Hf<sub>6</sub>RhRu (I4/mmm, tetragonal) | HSE06 | elastic tensor component C<sub>33</sub> 180.2 GPa | elastic tensor component C<sub>44</sub> 79.67 GPa | Poisson's ratio from the Hill-averaged bulk and shear moduli 0.282 | longitudinal sound velocity v<sub>l</sub> (polycrystalline) 4.123 km/s | transverse wave speed c<sub>T</sub> in a polycrystalline solid 2.272 km/s | Debye temperature from elastic constants 279.1 K
GaInO<sub>3</sub> (P6<sub>1</sub>, hexagonal), -1% strain applied along the [0001] axis | PET-MAD-S 1.6 (machine-learned potential) | V/N 15.6 Å3/atom [experimental value: unstrained GaInO3 (P63/mmc): volume 11.42 Å³/atom (diffraction)]
CI3F (Pnma), at 4.5 GPa | HSE06+D3(BJ) (remark: doubtful) | electron effective mass m* 0.99 m0
Sc3CoAg2 (P4/mmm) | PBEsol | calculated density 6.399 g/cm³ | average nearest-neighbor distance 2.812 Å | a 3.183 Å | cell length c 10.49 Å | mean distance between the silver site and the 8 closest atoms 2.930 Å
MnO<sub>6</sub>Sr<sub>2</sub>W (P2<sub>1</sub>/c, monoclinic), under biaxial strain of +1.6% in the (100) plane | PBEsol0 (remark: not the ground state) | largest single-site spin moment (m<sub>max</sub>) 4.424 μ_B [experimental value: unstrained MnO6Sr2W (P21/c): ordered moment 4.54 μB (for Mn, 2.4 K, neutron powder diffraction)]
Ca<sub>2</sub>MgSe<sub>3</sub> (Immm, orthorhombic) | PET-OMat-S (machine-learned potential) | V/N 24.7 Å3/atom
NiAgSn8 (C222) | PET-OMat-S (machine-learned potential) | ΔE<sub>f</sub> -0.05 eV atom⁻¹
LuScMn4C4 (F222) | PET-MAD-S 1.6 (machine-learned potential) | V/N 10.8 Å3/atom
S<sub>2</sub>Sn<sub>3</sub>Te<sub>4</sub> (P3m1, trigonal) | vdW-DF-cx | theoretical band gap 0.00 eV
Cd<sub>2</sub>Hg<sub>2</sub>S<sub>3</sub>Te (Cm, monoclinic) | r2SCAN | R at 589 nm 24.99 % | real refractive index (589 nm) 2.872 | extinction coefficient k at 589 nm 0.569 | real refractive index (193 nm) 1.941 | extinction coefficient k at 193 nm 1.551
BiGeTe<sub>3</sub> (R-3, rhombohedral), lattice parameters set to GeSbTe<sub>3</sub> values | B1WC | theoretical band gap 0.72 eV
Al<sub>8</sub>As<sub>5</sub>PSb<sub>2</sub> (R3m, rhombohedral), under biaxial strain of +0.5% in the (11-20) plane | r2SCAN (remark: doubtful) | electron effective mass m* 0.35 m0